DFT results

Task: estimate the HISS result for Ca<sub>2</sub>H<sub>3</sub>Br(11-20) (space group P-3m1) (11.6-Å-thick slab).
Answer: calculated smallest direct gap 3.219 eV

Q: What does HISS give for antimony selenide(010) (space group P2<sub>1</sub>/m) (8.0-Å-thick slab)?
A: The calculated smallest direct gap is 2.166 eV.
Experiment gives bulk Sb2Se3 (phase not stated) a smallest direct gap of 1.17 eV (polycrystal, stoichiometric).

Task: estimate the GGA-PBEsol result for the (010) surface of BaYCuSe3 (space group P21/m) (6.1 Å film).
Answer: calculated smallest direct gap 0.932 eV

Q: What does rVV10 give for a two-dimensional (2D) nanosheet of Sb<sub>2</sub>SeTe<sub>2</sub> (space group P2<sub>1</sub>/m) (2 monolayers)?
A: The calculated smallest direct gap is 0.426 eV.
In experiments on bulk Sb2SeTe2 (alloy, R-3m), the band gap is 0.24 eV (300 K, infrared transmission).

Task: estimate the HSE result for a (101)-oriented slab of PtTe (ca. 14 Å thick) (remark: doubtful).
Answer: calculated smallest direct gap 1.042 eV

Task: estimate the HSE result for SnSTe(110) (space group Imma) (11.1-Å-thick slab).
Answer: calculated smallest direct gap 0.752 eV

Q: What does HSE give for ordered In<sub>0.2</sub>Ga<sub>0.8</sub>Sb(100) (space group Imm2) (6.6-Å-thick slab)?
A: The calculated smallest direct gap is 0.775 eV.

Task: estimate the sX-LDA result for AuLaAsH(11-20) (space group P3m1) (13.0-Å-thick slab).
Answer: calculated smallest direct gap 0.820 eV

Q: What does r²SCAN give for a sheet of Hf3TiS2Se6 (space group C2/m) (1 layer)?
A: The calculated smallest direct gap is 0.446 eV.

Q: What does HSE give for the (101) surface of Rb2NiBr4Cl2 (space group I4/mmm) (11.6 Å film)?
A: The calculated smallest direct gap is 1.269 eV.

Task: estimate the sX-LDA result for the (11-20) surface of LiN3 (space group R-3m) (6.5 Å film).
Answer: calculated smallest direct gap 4.884 eV

Q: What does GGA-PBEsol give for CoSb2-type iridium pernitride?
A: The calculated smallest direct gap is 0.966 eV.